Calculated properties

When orthorhombic TlAuUS3 (Cmcm, no. 63) is calculated with HSE06 hybrid DFT, the calculated least direct gap is 1.68 eV.

We ran HSE06 hybrid DFT on triclinic BaGa2SiSe6 (P1, no. 1) and found that its calculated least direct gap is 3.21 eV and its calculated band gap with spin-orbit coupling is 2.98 eV. Experiment gives BaGa2SiSe6 (alloy, R3) a band gap of 2.88 eV. Experiment gives BaGa2SiSe6 (trigonal, R3) a band gap of 2.88 eV.

We ran HSE06 hybrid DFT on monoclinic NaCaBe2(BO3)2F (Cc, no. 9) and found that its calculated least direct gap is 7.31 eV and its calculated band gap with spin-orbit coupling is 7.02 eV.

When monoclinic C30H34O8 (C2, no. 5) is calculated with HSE06 hybrid DFT, the calculated least direct gap is 5.46 eV and the calculated band gap with spin-orbit coupling is 5.42 eV.